DFT results

* LiGaAsCl [I212121], +1% biaxial strain in the (010) plane: PBE (remark: without LO-TO splitting) maximum zone-center phonon frequency (no LO-TO splitting) 316 1/cm
* tetragonal B2Te5 [No. 87]: PET-MAD-S 1.6 (machine-learned potential) (remark: without LO-TO splitting) maximum zone-center phonon frequency (no LO-TO splitting) 612 1/cm
* rhombohedral Mg2SnSiO6 [No. 146]: rigid-ion Morse (force field) (remark: without LO-TO splitting) maximum zone-center phonon frequency (no LO-TO splitting) 830 1/cm
* In5P2As3 [R3m]: PET-OMAD-S (machine-learned potential) (remark: without LO-TO splitting) maximum zone-center phonon frequency (no LO-TO splitting) 319 1/cm
* cubic BaZrO3 [Pm-3m], +0.8% biaxial strain in the (110) plane: PBE (remark: without LO-TO splitting) maximum zone-center phonon frequency (no LO-TO splitting) 473 1/cm [lab value: unstrained BaZrO3 (cubic perovskite, Pm-3m): highest zone-centre phonon = 516 cm⁻¹ (single crystal, infrared reflectivity with Kramers-Kronig analysis)]
* Ti2MnRu [P4/mmm]: PBE (remark: without LO-TO splitting) maximum zone-center phonon frequency (no LO-TO splitting) 336 1/cm
* orthorhombic Fe2CoPt [No. 63]: EAM (force field) (remark: without LO-TO splitting) maximum zone-center phonon frequency (no LO-TO splitting) 319 1/cm
* β-tin Ge [I41/amd]: MACE-MPA-0 (machine-learned potential) (remark: without LO-TO splitting) maximum zone-center phonon frequency (no LO-TO splitting) 131 1/cm [lab value: Ge (diamond type, Fd-3m): highest zone-centre phonon = 301 cm⁻¹ (Raman scattering)]